DFT results

crystal  space group  system  method  remark  result  lab value
Ge3Si5C4  Pm  -1.2% biaxial strain in the (100) plane  DFT-r2SCAN  -  maximum first-shell bond length around silicon 2.472 Å; strain perpendicular to the (100) plane 0.983 %  -
AgBi2S3Br  P21/m  -  MS2  -  calculated minimum direct band gap 1.411 eV  -
Pb6S3SeTe2  C2/m  +1% biaxial strain in the (100) plane  HSE03  -  calculated band gap 0.8 eV  -
Al3Ga3N4As2  P3m1  +2.4% (0001) biaxial strain  DFT-PBEsol  -  lattice parameter along the a axis 3.468 Å; c 16.87 Å; mass per unit volume 4.686 g/cc; mean nearest-neighbour distance 2.004 Å; distance from arsenic to the closest atom in its first coordination shell 2.326 Å; maximum first-shell bond length around arsenic 2.480 Å  -
Ti-Ta-Ru compound Ti2TaRu3  P4/mmm  -  SevenNet-l3i5 (machine-learned potential)  -  ΔH_f -0.7 eV/atom  -
CuGaO2  R3m  -  DFT-PBE  -  mean density of states in a window of roughly ±0.2 eV centred on E_F 0.356 states/eV per atom; mean carrier speed at the Fermi energy 1.808 10⁵ m/s  -
CuAu-ordered GaP0.5As0.5  -  -  GW (G0W0@LDA)  doubtful: the step to a band edge, which was taken from another method's bands, may not hold here  calculated band gap 1.6 eV  GaP0.5As0.5 (alloy, F-43m): band gap = 2.05 eV
molybdenum diselenide  -  free-standing 2D crystal, biaxial strain ε_∥ = +1%  DFT-PBEsol  -  strain energy 2.416 meV/atom; mean in-plane 2D stress (positive = tensile) 1.385 N/m  -
NaLaHf2O6  Fm-3m  -  GW (G0W0@PBE)  doubtful: the step to a band edge, which was taken from another method's bands, may not hold here  calculated band gap 4.3 eV  -
low quartz (silica)  -  -0.75% (0001) biaxial strain  DFT-PBE  -  calculated minimum direct band gap 5.925 eV  unstrained SiO2 (P42/mnm): optical gap = 8.75 eV (single crystal, 290 K, optical absorption threshold)
lithium chloride  I4/mmm  -  r²SCAN+D3(BJ)  -  lattice parameter along the a axis 3.460 Å; c 12.90 Å; mass per unit volume 1.823 g/cc  LiCl (Fm-3m): density = 2.068 g/cm³ (single crystal, 295 K)
C15 Mg2La  -  -  PET-MAD-S 1.6 (machine-learned potential)  -  relative energy vs. the Cmcm polymorph -126.4 meV/atom  -
K3ClI2  P-3m1  -  WC  doubtful: it includes the strain energy of another functional's geometry  ΔH_f -1.7 eV/atom  -
GeSi5N8  Pm  -1.6% biaxial strain in the (001) plane  SevenNet-0+D3(BJ) (machine-learned potential)  -  V/N 11 Å^3/atom  -
PbAlS2F  P4/mmm  -  PET-MAD-S 1.6 (machine-learned potential)  -  V/N 18 Å^3/atom  -
cubic potassium antimonide  -  -  PBE+D3  -  V/N 39 Å^3/atom  volume = 38.29 Å³/atom (diffraction)
La2GeSiO7  Cm  on the lattice of In2GeSiO7  optB88-vdW  doubtful  directionally averaged hole effective mass (harmonic mean) 2.546 m₀  -
ScCu2GaO4  P-3m1  -  MACE-MPA-0 (machine-learned potential)  -  c44 25.56 GPa; Poisson's ratio ν_H in the Hill approximation 0.344; polycrystalline P-wave velocity 6.119 km/s; transverse elastic wave velocity in the polycrystal 2.984 km/s; Debye temperature from elastic constants 431.0 K  -
B4 zinc oxide  -  uniaxially strained by -1% along [1-100]  DFT (LDA)  without LO-TO splitting  ω_max(Γ) 556 cm-1  unstrained ZnO (P63mc): highest zone-centre phonon = 551.7 cm⁻¹ (single crystal, 10 K, inelastic neutron scattering)
indium(III) bromide  P-3m1  at a pressure of 12 GPa  DFT (LDA)  -  calculated band gap 0.0 eV  -
Ti-W-Ir compound Ti3W3Ir2  Pmm2  +2.4% (001) biaxial strain  DFT-r2SCAN  -  mean density of states in a window of roughly ±0.2 eV centred on E_F 0.614 states/eV per atom; strain energy 28.06 meV/atom; avg. in-plane stress (+ = tension) 11.81 GPa  -
ScAgSn2O6  I-42m  -  DFT-PBEsol  -  V/N 12 Å^3/atom  -
Sn4GeSi7  Pm  -  PET-OMAD-S (machine-learned potential)  -  lowest zone-center optical phonon frequency (negative if imaginary) 45.81 cm-1  -
Ge2HfZrO6  P4/mmm  -  LAK  -  calculated minimum direct band gap 1.883 eV  -
ordered MoS0.5Se1.5  -  free-standing 2D crystal, uniaxial strain ε_xx = +2%, x ∥ shortest lattice vector  Stillinger-Weber (force field)  without LO-TO splitting  ω_max(Γ) 469 cm-1  -
potassium aluminum hafnium oxide KAlHf2O6  Fm-3m  -  DFT-r2SCAN  doubtful: it includes the strain energy of another functional's geometry  ΔH_f -2.6 eV/atom  -
hafnium zirconium sulfide HfZr2S6  P-3m1  -  DFT-PBE  -  calculated band gap 0.0 eV  -
BSb  F-43m  -  DFT-r2SCAN  -  V/N 18 Å^3/atom  -
gold  Fm-3m  -  DFT-r2SCAN  -  c44 26.63 GPa; Poisson's ratio ν_H in the Hill approximation 0.442; polycrystalline P-wave velocity 3.109 km/s; transverse elastic wave velocity in the polycrystal 1.005 km/s; Debye temperature from elastic constants 131.0 K  C44 = 42 GPa (fcc, 298 K), Poisson's ratio = 0.42 (fcc), longitudinal speed of sound = 3240 m/s, or 3.24 km/s (293 K, hard drawn), transverse speed of sound = 1.2 km/s (approximate), Debye temperature = 165 K (fcc, 0 K, calorimetric)
Sc-Mn-Al compound Sc4Mn7Al  P-3m1  -3% strain along [11-20], no Poisson relaxation  SCAN  -  calculated band gap 0.0 eV  -
NbTeSe  -  free-standing 2D crystal  DFT-PBEsol  doubtful  WF 5.1 eV  -
ordered Hf0.25Zr0.75O2  P-4m2  -  rSCAN  doubtful  directionally averaged hole effective mass (harmonic mean) 1.536 m₀  -